Formula, Symmetry, Functional, Remark, Cell volume per atom [A^3/atom], measured
chalcopyrite MgSiP₂, -, r²SCAN+D4, -, 20.6, volume 20.65 Å³/atom (diffraction)
FeGa₃, No. 136, HSEsol, -, 15.0, volume 16.07 Å³/atom (diffraction)
cubic AlN, No. 216, DFT-PBE, -, 10.7, AlN (P63mc): volume 10.43 Å³/atom (diffraction)
Nb, -, rev-vdW-DF2, -, 17.8, volume 17.98 Å³/atom (diffraction)
InAs, -, revPBE+D3, -, 28.2, volume 27.79 Å³/atom (diffraction)
V₅Ge₃, No. 140, "MACE-MPA-0 (a learned potential that was trained on PBE), at its own relaxed structure and not DFT's", -, 13.8, V5Ge3 (P63/mcm): volume 14.23 Å³/atom (diffraction)
Cr₂GeC MAX phase, -, DFT-PBE, -, 11.3, -
B2 YIr, Pm-3m, SCAN, -, 19.6, volume 19.65 Å³/atom (diffraction)
BaFe₂Se₃, No. 62, BEEF-vdW, -, 26.1, "volume 25.21 Å³/atom (300 K, diffraction)"
Os2Si3, Pbcn, HSEsol, -, 13.7, volume 13.74 Å³/atom (diffraction)
macedonite (PbTiO₃), -, BLYP, it relaxed far from the starting structure, 15.0, "volume 12.66 Å³/atom (90 K, diffraction)"
neighborite (NaMgF₃), -, BLYP, -, 11.9, "volume 11.21 Å³/atom (200 K, diffraction)"
FeSO₄, No. 62, DFT (LDA), -, 10.9, "volume 11.81 Å³/atom (293 K, diffraction)"
Tl₂O, No. 166, SCAN, -, 23.4, volume 22.51 Å³/atom (diffraction)
ErPt₃, No. 221, revPBE+D3, -, 16.4, volume 16.63 Å³/atom (diffraction)
CsCl-type TiOs, -, revTPSS, -, 14.4, volume 14.61 Å³/atom (diffraction)
orthorhombic LaInO₃, -, r²SCANh, -, 14.0, "volume 13.97 Å³/atom (295 K, diffraction)"
rocksalt YbP, -, rev-vdW-DF2, -, 21.7, volume 21.39 Å³/atom (diffraction)
Gd₅Si₃, No. 193, DFT (LDA), -, 23.5, volume 25.19 Å³/atom (diffraction)
hexagonal TiB₂, -, DFT-PBE, -, 8.6, volume 8.59 Å³/atom (diffraction)
skutterudite IrAs₃, -, MS2, -, 18.8, volume 18.97 Å³/atom (diffraction)
CsCl-type TmAu, No. 221, vdW-DF2, -, 24.2, volume 21.73 Å³/atom (diffraction)
wurtz-stannite AgCd₂GaS₄, -, DFT (LDA), -, 22.0, "volume 23.30 Å³/atom (293 K, diffraction)"
KB₆, No. 221, HSE06+D3, -, 10.4, -